SnHgAs₂ [Cm, #8] by SevenNet-0 (machine-learned potential) -> volume per atom 30.2 A^3/atom
AlCuAu₂Te₄ [Aem2, #39] by PBEsol -> volume per atom 28.0 A^3/atom
GaZn₂Cu₅ [I4/mmm, #139], uniaxial strain ∥ [110]: +2.4% by r2SCAN -> strain averaged over the two transverse directions -1.035 %
TaK₂Br₆ [Fm3̄m, #225], uniaxial strain ∥ [110]: +2.4% by HSE06 (remark: doubtful) -> calculated bandgap energy 0.00 eV
IrSn2 [Fm-3m] by rev-vdW-DF2 -> electronic DOS in a window of about ±0.2 eV centered on the Fermi energy 0.463 states/eV per atom, mean magnitude of the group velocity on the Fermi surface 7.203 10⁵ m/s
CuRb₅O₂Te [P4/mmm, #123] by r2SCAN -> formation energy -1.20 eV/atom
Ga₂Cu₂La [P4/nmm, #129] by PET-OMat-S (machine-learned potential) -> C44 18.72 GPa, Poisson's ratio from the Hill-averaged bulk and shear moduli 0.375, polycrystalline longitudinal elastic wave velocity vl 3.946 km/s, vt (polycrystal) 1.766 km/s, ΘD (elastic) 223.8 K
Ga2B2N3As [Imm2], on the lattice of Al2B2N3As by rev-vdW-DF2 -> directionally averaged hole effective mass (harmonic mean) 0.543 m0
Al₅PtRu₅Nb [I4̄m2, #119] by r2SCAN -> electronic DOS in a window of about ±0.4 eV centered on the Fermi energy 0.375 states/eV per atom, modulus of rigidity (Hill average) 124.8 GPa, VRH-averaged elastic modulus E 316.7 GPa, C11 392.2 GPa, C12 143.3 GPa, C13 147.1 GPa
FeInNa₂O₄ [P2/m, #10] by PBEsol -> volume per atom 11.5 A^3/atom
Ta₈N [P4₂/mnm, #136] by PET-OMat-S (machine-learned potential) -> bulk elastic modulus 208 GPa
Sc₂Te₃ [Fddd, #70], under 1.5 GPa by HSE06 -> volume per atom 29.0 A^3/atom; vs measured: Sc2Te3 (Fddd) at ambient pressure: volume 29.41 Å³/atom (298 K, diffraction)
Mn6RuPd [Pm-3] by r²SCAN+rVV10 (remark: not the ground state; doubtful) -> magnetic moment 2.79 μ_B/atom
Mo3CoPt2Ni2 [Pmmm], on the lattice of Fe3CoPt2Ni2 by r2SCAN -> electronic DOS in a window of about ±0.2 eV centered on the Fermi energy 0.908 states/eV per atom
Nb₄Ge₄BiSb₃ [I4mm, #107] by PET-OMat-S (machine-learned potential) (remark: without LO-TO splitting) -> highest optical phonon frequency at Γ 243 cm^-1
SnGaFe₄Os₂ [Amm2, #38], (010) biaxial strain, ε = +1.2% by MACE-MPA-0 (machine-learned potential) -> E_strain 3.007 meV/atom, average in-plane normal stress (+ tensile, − compressive) 2.884 GPa
NiSeBr [C2/m, #12] by r²SCAN+rVV10 (remark: doubtful: the gap is so narrow that the bands may be crossed or inverted) -> calculated Eg^dir 0.380 eV
NbAg4 [I4/m] by PET-OMat-S (machine-learned potential) -> C44 44.17 GPa, Poisson's ratio from the Hill-averaged bulk and shear moduli 0.387, polycrystalline longitudinal elastic wave velocity vl 3.881 km/s, vt (polycrystal) 1.665 km/s, ΘD (elastic) 214.6 K
Al₃Co₂Fe₇ [C2/m, #12] by PET-OMat-S (machine-learned potential) (remark: without LO-TO splitting) -> highest optical phonon frequency at Γ 371 cm^-1
Zr₃MgN₄ [Pm3̄m, #221] by r2SCAN -> volume per atom 11.7 A^3/atom
Zr₂HfSiC₄ [P3m1, #156], under 5 GPa by PBEsol -> calculated bandgap energy 0.57 eV
TaPd12 [Im-3] by r2SCAN -> electronic DOS in a window of about ±0.4 eV centered on the Fermi energy 1.104 states/eV per atom, modulus of rigidity (Hill average) 43.78 GPa, VRH-averaged elastic modulus E 121.0 GPa, C11 250.9 GPa, C12 131.2 GPa, C44 35.46 GPa
rhombohedral As, uniaxial strain ∥ [112̄0]: +3% by HSE06+D3(BJ) -> calculated bandgap energy 0.00 eV; vs measured: unstrained As (grey amorphous): band gap 1.2 eV (300 K)
Ga₄AuAg₂ [C2/m, #12] by r2SCAN -> formation energy -0.01 eV/atom